Q: What does rigid-ion Morse (force field) give for rhombohedral barium metatitanate (-1.2% uniaxial strain along [1-100]) (remark: doubtful)?
A: The average volume per atom is 12.8 A^3/atom.
As measured, unstrained BaTiO3 (R3m) has a volume of 12.85 Å³/atom (diffraction).

Task: estimate the r2SCAN+D3(BJ) result for fcc copper (at 16 GPa).
Answer: average volume per atom 10.5 A^3/atom
When Cu (Fm-3m) at ambient pressure is measured, the volume is 11.79 Å³/atom (293 K, diffraction).

Q: What does optB88-vdW give for ZrMoP2 (Imm2)?
A: The average volume per atom is 16.7 A^3/atom.

Q: What does PBE give for In6GeS (P-6m2)?
A: The average volume per atom is 31.9 A^3/atom.

Task: estimate the GFN1-xTB (tight binding) result for HfTi3O8 (C222) (+1.5% uniaxial strain along [100]).
Answer: average volume per atom 10.8 A^3/atom

Q: What does EAM (force field) give for Ta2WMo2 (Fmmm) (-1.6% uniaxial strain along [001])?
A: The average volume per atom is 16.4 A^3/atom.

Q: What does r2SCAN give for B2 YZn (Pm-3m)?
A: The average volume per atom is 22.6 A^3/atom.
Experiment gives it a volume of 22.56 Å³/atom (diffraction).

Q: What does rev-vdW-DF2 give for Sn5Ge3O8 (Cm) (at 0.5 GPa)?
A: The average volume per atom is 16.5 A^3/atom.

Q: What does PBEsol give for B4NP2As (Amm2)?
A: The average volume per atom is 10.6 A^3/atom.

Task: estimate the MS2 result for SiGe (P-6m2).
Answer: average volume per atom 21.4 A^3/atom

Task: estimate the PET-OMat-S (machine-learned potential) result for TiPt2NiSi4 (Pm) (+1.6% biaxial strain in the (010) plane).
Answer: average volume per atom 14.8 A^3/atom

Q: What does PBE give for w-boron nitride (-2.4% biaxial strain in the (0001) plane)?
A: The average volume per atom is 5.7 A^3/atom.
In experiments on unstrained BN (F-43m), the volume is 5.91 Å³/atom (diffraction).

Q: What does PBE+D3(BJ) give for SbTaCl8 (Cmmm) (at 1 GPa)?
A: The average volume per atom is 25.6 A^3/atom.

Q: What does PET-OMAD-S (machine-learned potential) give for GeSi2 (P3m1) (-0.8% biaxial strain in the (11-20) plane)?
A: The average volume per atom is 20.6 A^3/atom.

Q: What does PET-MAD-S 1.6+D3(BJ) (machine-learned potential) give for Ba3Sn2TiO9 (P4/mmm) (+1.6% biaxial strain in the (100) plane)?
A: The average volume per atom is 13.9 A^3/atom.

Task: estimate the PET-OMat-S (machine-learned potential) result for Ti3VO8 (Cm) (-1% biaxial strain in the (001) plane).
Answer: average volume per atom 12.1 A^3/atom

Q: What does RPBE give for Pb2ScNbO6 (Amm2)?
A: The average volume per atom is 14.8 A^3/atom.

Task: estimate the PBEsol result for HfW2MoSi4 (Pmmm) (at 10 GPa).
Answer: average volume per atom 14.2 A^3/atom

Q: What does r2SCAN give for TaWO4 (Cmmm)?
A: The average volume per atom is 11.4 A^3/atom.

Q: What does WC give for Cd4MnS5 (R3m) (-3% biaxial strain in the (0001) plane)?
A: The average volume per atom is 23.5 A^3/atom.

Q: What does PBE give for CdZnS2 (P3m1) (+1% uniaxial strain along [11-20])?
A: The average volume per atom is 23.1 A^3/atom.

Q: What does rigid-ion Morse (force field) give for Ba2ZrTiO6 (P4/mmm) (started as P4/mmm)?
A: The average volume per atom is 13.8 A^3/atom.

Q: What does PBEsol give for YAgOS (R3m)?
A: The average volume per atom is 17.0 A^3/atom.

Q: What does LDA give for Cd5STe4 (R3m)?
A: The average volume per atom is 31.2 A^3/atom.

Q: What does PBEsol give for CoSe (cobalt monoselenide) (Fm-3m) (at 3 GPa)?
A: The average volume per atom is 13.9 A^3/atom.
In experiments on CoSe (P63/mmc) at ambient pressure, the volume is 15.12 Å³/atom (diffraction).

Q: What does SevenNet-l3i5 (machine-learned potential) give for YScAl2O6 (P21/c)?
A: The average volume per atom is 11.8 A^3/atom.

Task: estimate the SevenNet-l3i5+D3(BJ) (machine-learned potential) result for rhombohedral moly disulfide (+0.75% biaxial strain in the (0001) plane).
Answer: average volume per atom 17.5 A^3/atom
Measurements on unstrained MoS2 (R3m) find a volume of 17.61 Å³/atom (diffraction).

Task: estimate the LDA result for PdNi (R-3m) (+1% biaxial strain in the (0001) plane).
Answer: average volume per atom 12.5 A^3/atom

Task: estimate the PET-OMat-S (machine-learned potential) result for InBP2 (P3m1).
Answer: average volume per atom 18.1 A^3/atom

Task: estimate the PBEsol result for Sr2H2ClBr (P4mm) (at 4 GPa).
Answer: average volume per atom 18.3 A^3/atom

Q: What does PBEsol give for rock-salt GeSe (Fm-3m) (at 2 GPa)?
A: The average volume per atom is 20.8 A^3/atom.
Experimentally, GeSe (Pnma) at ambient pressure has a volume of 22.57 Å³/atom (diffraction).

Q: What does optB88-vdW give for AlP2N3 (Fmm2)?
A: The average volume per atom is 11.6 A^3/atom.